Within r²SCAN+rVV10, V(OH)2 (space group P-3m1) is found to have a formation energy of -1.55 eV per atom.
When Zr6CCl14 (Cmce) is measured, the volume is 24.31 Å³/atom (diffraction). Zr6CCl14 (space group Cmce) was studied in r²SCAN+rVV10, where its volume equals 24.1 Å³ per atom.
Within r²SCAN, on the structure from HSE06, of the electrons alone, at long wavelengths, Hf3GeO8 (space group Pca21) is found to have a refractive index in r2SCAN of 2.136 and a birefringence in r2SCAN of 0.051.
Rb2SF6 (space group C2/m) was studied in hybrid DFT (HSE06), where its computed least direct gap equals 6.30 eV.
Ag3Au2InSe4 (space group P21) was studied in r²SCAN+rVV10, where its volume equals 23.3 Å³ per atom.
Within DFT (r2SCAN), Ba2CuO2F2 (space group I4/mmm) is found to have a volume of 16.8 Å³ per atom.
Within r²SCAN+rVV10, Tl3Hg2Sc2F11 (space group C2/m) (no spin) is found to have a volume of 18.5 Å³ per atom.
KF·2H2O (space group Pmc21) was studied in an optimally tuned hybrid (PBE-based), where its computed excess of the least direct gap over the band gap, by the optimally tuned hybrid equals 0.22 eV, its tuned share of exact exchange at short range equals 45.4 % and its spread of the Wannier function that it's tuned on equals 0.88 Å².
Within r²SCAN+U, manganese(III) chloride (space group C2/c) is found to have a largest atomic moment of 3.86 μB, a magnetisation of 0.52 T and a size of the spin polarisation at Fermi level of 100 %.
CaLa2Al (space group Cmcm) was studied in DFT (r2SCAN), where its formation energy equals -0.06 eV per atom.
NiTiSiO5 (space group Cc) was studied in r²SCAN+U, where its volume equals 11.2 Å³ per atom.
In experiments on CdSe (P63mc), the cohesive energy is 484 kJ/mol, or 2.51 eV per atom (heats of formation). In experiments on CdSe (zincblende, F-43m), the density is 5.67 g/cm³. Within r²SCAN+rVV10, zinc-blende CdSe (space group F-43m) (no spin) is found to have a density of 5.60 g/cm³ and a cohesive energy of 2.74 eV/atom.
Within DFT (r2SCAN), NiMnCl6 (space group R-3) is found to have a largest atomic moment of 3.02 μB, a magnetisation of 0.36 T and a lead of parallel spins over the best other order of 1 meV per magnetic atom.
Hf3InN (space group Pm-3m) was studied in DFT (r2SCAN), where its net magnetic moment equals 0.00 μB per atom.
Within r²SCAN+rVV10, lithium aluminum disulfide (space group I-42d) is found to have a density of 2.08 g/cm³, an energy above competing phases of -75 meV/atom and a cohesive energy of 4.35 eV/atom.
Within DFT (r2SCAN), YCuAl2 (space group R-3m) is found to have a bulk modulus of 95 GPa.
Sb2Po2Te (space group R-3m) was studied in r²SCAN+D4, where its density equals 7.66 g/cm³, its energy above competing phases equals -19 meV/atom and its states at Fermi level equals 0.00 per eV per atom.
Within DFT (r2SCAN), Hf2Ni2H (space group Amm2) is found to have a formation energy of -0.45 eV per atom.
Na2SnSe2 (space group P-3m1) was studied in r²SCAN+rVV10, where its volume equals 26.2 Å³ per atom.
When BeCl2 (orthorhombic, Ibam) is measured, the density is 1.899 g/cm³ (298 K). Within r²SCAN0, beryllium chloride (space group I-43m) is found to have a computed least direct gap of 9.24 eV, a density of 0.84 g/cm³ and an energy above competing phases of 9 meV/atom.
LaBe2H7 (space group Cm) was studied in DFT-PBEsol, where its formation energy equals -0.31 eV per atom.
Rb2CrO3 (space group Cmce) was studied in r²SCAN+U, where its net magnetic moment equals 0.00 μB per atom.
Sr2OIF (space group Cmme) was studied in diffusion Monte Carlo on cohesion (with LDA's fixed nodes, against r²SCAN+rVV10), where its correction by diffusion Monte Carlo to the cohesive energy equals -0.15 eV per atom.
K4Ag(CO3)2F2 (space group Cmce) was studied in DFT (r2SCAN), where its formation energy equals -1.82 eV per atom.
In experiments on Ag2BaSnS4 (I222), the volume is 24.78 Å³/atom (diffraction). Ag2BaSnS4 (space group I222) was studied in vdW-DF-cx, where its volume equals 24.4 Å³ per atom.
Within DFT (r2SCAN), Th3Ni3Sn4 (space group I-43d) is found to have a net magnetic moment of 0.00 μB per atom.
Within DFT (r2SCAN), LiAgF4 (space group I4/mcm) is found to have a density of 4.51 g/cm³, an energy above competing phases of 32 meV/atom and a cohesive energy of 3.18 eV/atom.
LiVF3 (space group R-3) (transition: Néel) was studied in r²SCAN linear response, mean field, where its mean-field Néel temperature by linear response equals 558 K.
Within DFT (r2SCAN), V3O5(OH) (space group Pmn21) is found to have a density of 4.54 g/cm³, an energy above competing phases of 20 meV/atom, a cohesive energy of 5.75 eV/atom and a states at Fermi level of 0.15 per eV per atom.
K4TiS4 (space group P-43m) was studied in DFT-PBE, where its formation energy equals -1.27 eV per atom.
Within DFT (r2SCAN), CaLu2HfO6 (space group Pmn21) is found to have a formation energy of -3.65 eV per atom.
Within r²SCAN+rVV10, NaMnGe2O6 (space group C2/c) is found to have a formation energy of -1.99 eV per atom.